| formula | space group | case | experiment | method | remark | result |
|---|---|---|---|---|---|---|
| ordered In0.5Ga0.5P0.5As0.5 | R3m | -4.5% biaxial strain in (0001), no Poisson relaxation | - | CHGNet 0.3.0 (machine-learned potential) | without LO-TO splitting | maximum zone-center phonon frequency (no LO-TO splitting) 323 cm^-1 |
| Ba3Sr3SSe3Te2 | Cm | - | - | EV93 | doubtful | effective mass of electrons 0.45 m_0 |
| PbCdBr2I2 | C2/m | +2.25% shear deformation between [010] and [001] | - | PET-OMat-S+D3(BJ) (machine-learned potential) | without LO-TO splitting | maximum zone-center phonon frequency (no LO-TO splitting) 134 cm^-1 |
| SrAuGa3 | I4mm | lattice parameters set to SrNiGa3 values | - | DFT-PBEsol | - | c-axis resistivity scaling figure of merit (ρ_0λ) 16.14 10⁻¹⁶ Ω m² |
| CaMgTi2O6 | R3 | - | - | DFT-r2SCAN | - | transverse elastic wave velocity in the polycrystal 4.550 km/s; Θ_D (elastic) 677.2 K |
| In4N3As | P3m1 | - | - | r²SCAN+SOC | - | E_f 0.00 eV atom⁻¹ |
| Zn4InGaO7 | P63/mmc | under uniaxial strain of +3% in the [1-100] direction | - | r²SCAN+D3(BJ)-ATM | - | mean high-frequency relative permittivity 4.177; long-wavelength refractive index n_∞ averaged over polarisation directions 2.044 |
| MoPd3 | Pmm2 | - | - | DFT-PBEsol | - | minimum optical phonon frequency ω_min at the Γ point (imaginary modes negative) 84.74 cm^-1 |
| ZnIn2SnO6 | R3 | - | - | MACE-MPA-0 (machine-learned potential) | - | V/N 12.5 Å³/atom |
| Li2CaMgBr4Cl2 | P1 | - | - | DFT-PBEsol | - | speed of sound (longitudinal, polycrystalline) 3.760 km/s; transverse elastic wave velocity in the polycrystal 2.021 km/s; Θ_D (elastic) 232.9 K |
| orthorhombic BeSiN2 | Pna21 | - | a = 4.977, b = 5.747, c = 4.674 Å (diffraction, on the paper's own axes), density 3.24 g/cm³ (298 K, X-ray) | DFT-r2SCAN | - | unit cell dimension a 4.971 Å; unit-cell edge length b 5.741 Å; lattice constant c 4.673 Å; mass density 3.243 g/cm^3; ⟨d_NN⟩ 1.742 Å; shortest bond length from Be to its first coordination sphere 1.760 Å |
| AgBO2 | C2/c | - | - | RS-DDH | - | calculated electronic band gap 4.28 eV |
| Ti3O | R-3c | - | - | PBEsol+U | - | density of electronic states g(E) within roughly 0.2 eV on either side of the Fermi level 0.562 states/eV per atom |
| Y2Au2Zn | Cmmm | - | - | DFT-r2SCAN | - | mass density 9.425 g/cm^3; ⟨d_NN⟩ 2.782 Å; unit cell dimension a 4.429 Å; unit-cell edge length b 14.13 Å; lattice constant c 3.586 Å; mean distance d_avg of the 2 nearest atoms from the Zn site 2.653 Å |
| ordered Mg0.25Cd0.75S0.5Se0.5 | Pm | - | - | DFT-HSE06 | - | E_f -0.94 eV atom⁻¹ |
| SnSi5C6 | P-4m2 | - | - | DFT-r2SCAN | - | minimum optical phonon frequency ω_min at the Γ point (imaginary modes negative) 132.2 cm^-1; mean phonon thermal conductivity κ_ph at a temperature of 300 K 158.1 W/m·K; lattice thermal conductivity perpendicular to the c axis at 300 K 200.7 W/m·K; κ_ph ∥ c at 300 K 72.91 W/m·K; direction-averaged lattice contribution to the thermal conductivity at 300 K with every element isotopically pure 195.9 W/m·K |
| Ba2Bi2O2Te2S | C2/m | - | - | MS0 | doubtful | effective mass of electrons 0.27 m_0 |
| Al4CO4 | Cmc21 | under uniaxial strain of +2.25% in the [001] direction | - | DFT-PBEsol | - | elastic strain energy 3.010 meV/atom; uniaxial stress (tension positive) 3.505 GPa |
| In6GaAs7 | R3m | - | - | DFT-HSE06 | - | calculated min. direct gap 0.317 eV |
| tetragonal zircon BiVO4 | I41/amd | - | BiVO4 (phase not stated): refractive index 2.45 (at 670 nm, mean index) | G0W0+BSE | - | binding energy of the lowest zero-momentum exciton 0.469 eV; lowest dipole-allowed exciton energy 3.655 eV; n(589 nm) with excitonic effects 2.380 |
| zinc-blende AlN | - | (001) biaxial strain, ε = -1% | unstrained AlN (P63mc): volume 10.43 Å³/atom (diffraction) | SCAN | - | V/N 10.3 Å³/atom |
| CsSiS3 | P-1 | under uniaxial strain of -0.75% in the [100] direction | - | r²SCAN0 | - | calculated min. direct gap 4.380 eV |
| NaAsF6 | R-3 | - | a = 5.336, c = 13.979 Å (powder XRD) | DFT-PBEsol | - | mass density 2.953 g/cm^3; ⟨d_NN⟩ 1.841 Å; unit cell dimension a 5.382 Å; lattice constant c 14.25 Å; mean distance d_avg of the 6 nearest atoms from the Na site 2.330 Å |
| Zr3C2 | P-3m1 | - | - | DFT (LDA) | - | V/N 14.9 Å³/atom |
| AuAgCl6 | R-3 | (0001) biaxial strain, ε = -0.5% | - | DFT-PBEsol | - | minimum optical phonon frequency ω_min at the Γ point (imaginary modes negative) 57.21 cm^-1 |
| Ti2PtS4Se2 | C2/m | - | - | r²SCAN+D3(BJ) | - | mean distance d_avg of the 6 nearest atoms from the Ti site 2.450 Å |
| Mg2CrSO8 | Amm2 | - | - | PET-OMAD-S (machine-learned potential) | - | Hill shear modulus 45.21 GPa; VRH Young's modulus 110.1 GPa; highest Γ-point phonon frequency of the simulation cell 1177 cm^-1; mixing enthalpy with respect to Cmcm MgCrO4 and Cmcm MgSO4 8.988 meV/atom; Voigt-Reuss-Hill Poisson ratio ν_VRH 0.218; speed of sound (longitudinal, polycrystalline) 6.356 km/s |
| L12 Al3Y | - | - | - | WC | - | minimum optical phonon frequency ω_min at the Γ point (imaginary modes negative) 179.6 cm^-1 |
| Ba2SeH2 | P-3m1 | under 8 GPa | - | DFT-r2SCAN | - | minimum optical phonon frequency ω_min at the Γ point (imaginary modes negative) 83.75 cm^-1; mean high-frequency relative permittivity 4.545; long-wavelength refractive index n_∞ averaged over polarisation directions 2.132; signed birefringence (n_ε − n_ω) -0.009 |
| YAlO3 | P3m1 | (0001) biaxial strain, ε = -1% | unstrained YAlO3 (P63/mmc): volume 12.34 Å³/atom (diffraction) | DFT-PBEsol | - | V/N 11.8 Å³/atom |
| YAu2Mg2 | I4/mmm | - | - | DFT-r2SCAN | - | density of electronic states g(E) within roughly 0.2 eV on either side of the Fermi level 0.499 states/eV per atom; ħω_p (directional average) 6.073 eV; ab-plane unscreened plasma frequency 6.165 eV; c-axis Drude plasma frequency 5.884 eV; (ρλ)_avg over directions 10.57 10⁻¹⁶ Ω m²; in-plane ρλ product 10.13 10⁻¹⁶ Ω m² |
| MgScIrNi | F-43m | - | - | PBEsol+DMFT | - | largest screened d-shell local moment in the paramagnetic phase 0.071 Bohr magnetons; max. instantaneous d moment 0.962 Bohr magnetons; mass enhancement factor 1.194 |